cadmium selenochromite spinel, at the r2SCAN geometry
functional: PBEsol
remark: on the structure from r²SCAN, of the electrons alone, at long wavelengths
index of refraction: 3.65
Δn: 0.000
experimental value: refractive index 3.02 (spinel, 298 K)

caesium bismuth bromide in P-3m1, lattice parameters and atomic positions from r2SCAN+rVV10
functional: G0W0 from HSE06
computed minimum direct band gap: 4.27 eV
experimental value: band gap 2.5 eV

A15 trivanadium silicide
functional: BEEF-vdW
volume: 13.0 Å³ per atom
experimental value: volume 13.24 Å³/atom (diffraction)

B3KO9Zn4 in P2/c
functional: MS2
computed minimum direct band gap: 3.11 eV

RhSn2 in I4/mcm
functional: SCAN
volume: 19.4 Å³ per atom
experimental value: volume 19.37 Å³/atom (diffraction)

Rh2O3 in R-3c, on the r2SCAN structure
functional: QSGW with the vertex
computed band gap: 2.11 eV
experimental value: band gap 1.4 eV (I)

alpha-AgGaO2 in R-3m
functional: BLYP
volume: 13.0 Å³ per atom
experimental value: AgGaO2 (Pna21): volume 13.59 Å³/atom (293 K, diffraction)

In3Ru in P42/mnm
functional: PBE0
characteristic Debye temperature Θ: 312 K
experimental value: Debye temperature 258 K (single crystal, calorimetric, specific heat)

2-manganese tetraphosphide
functional: PBEsol
volume: 14.2 Å³ per atom
experimental value: volume 14.61 Å³/atom (diffraction)

silver monoiodide in F-43m
functional: PBEsol
ΔH_f: -0.19 eV atom⁻¹
experimental value: formation enthalpy -14.91 kcal/mol (zinc blende (γ))

eta-AuSn4 in Ccce
functional: rVV10
volume: 27.2 Å³ per atom
experimental value: AuSn4 (Aea2): volume 24.84 Å³/atom (diffraction)

NiSi3Y in Cmmm
functional: RPBE
volume: 16.8 Å³ per atom
experimental value: NiSi3Y (Amm2): volume 16.59 Å³/atom (diffraction)

BaV2O6·H2O in P212121
functional: vdW-DF-cx
elastic tensor component C33: 34.1 GPa
elastic tensor component C44: 15.4 GPa
elastic tensor component C66: 26.3 GPa

antifluorite dimagnesium plumbide
functional: PBE0
computed minimum direct band gap: 1.16 eV

NdFeO3 in Pnma
functional: HSE06+D3
remark: 4f levels left out
computed band gap: 3.63 eV
experimental value: optical gap 2.06 eV (orthorhombic)

B2 CoAl in Pm-3m
functional: r2SCAN
volume: 11.3 Å³ per atom

LuNi in Pnma
functional: OFR2
volume: 18.1 Å³ per atom

cerium hexaboride in Pm-3m
functional: RPBE
remark: in its own antiferromagnetic order
net magnetic moment μ: 0.00 μB/atom

CsCl-type caesium iodide in Pm-3m
functional: r2SCAN+D3
static dielectric constant ε_0: 6.6
experimental value: static permittivity 6.59

K3NaSe8Sn3 in P4/nbm
functional: PBE+D3
lattice constant a: 8.059 Å
length of lattice vector c: 13.687 Å

In3La in Pm-3m
functional: r2SCAN
v_L: 3.57 km/s
transverse sound velocity: 1.99 km/s
characteristic Debye temperature Θ: 220 K
experimental value: Debye temperature 168.5 K (calorimetric, from lattice specific heat above 20 K)

AuI in P42/ncm
functional: HSE06, corrected for spin-orbit coupling
computed minimum direct band gap: 3.36 eV

antifluorite dipotassium monoxide
functional: rVV10
ΔH_f: -1.24 eV atom⁻¹
experimental value: formation enthalpy -86.4 kcal/mol (anti-fluorite, 298 K)

Th3P4-type La3S4
functional: BLYP
ΔH_f: -2.20 eV atom⁻¹
experimental value: formation enthalpy -401 kcal/mol (298 K)

BLi2Pt3 in P4332
functional: rVV10
ΔH_f: -0.55 eV atom⁻¹

chalcopyrite CGSe in I-42d
functional: rVV10
elastic tensor component C33: 80.8 GPa
elastic tensor component C44: 36.7 GPa
elastic tensor component C66: 37.1 GPa

Na3Li(SO4)2·6H2O in R3c
functional: vdW-DF-cx
ΔH_f: -1.41 eV atom⁻¹

B6Na3O13V in P212121
functional: HSEsol
computed band gap: 5.38 eV

rock-salt strontium monoselenide
functional: HSE06
ΔH_f: -2.27 eV atom⁻¹
experimental value: formation enthalpy -385.8 kJ/mol, or -1.999 eV/atom (298 K)

rock-salt barium monoselenide in Fm-3m
functional: vdW-DF3-opt2
polycrystalline shear modulus G: 22.8 GPa
isotropic Young's modulus: 57.5 GPa
ν_iso: 0.259
elastic tensor component C11: 94.6 GPa
elastic tensor component C12: 12.4 GPa
elastic tensor component C13: 12.4 GPa

alamosite (lead(II) metasilicate)
functional: BLYP
volume: 16.5 Å³ per atom
experimental value: volume 14.93 Å³/atom (diffraction)

Co3O4 in Fd-3m
functional: PBE+U
remark: in its own antiferromagnetic order
net magnetic moment μ: 0.00 μB/atom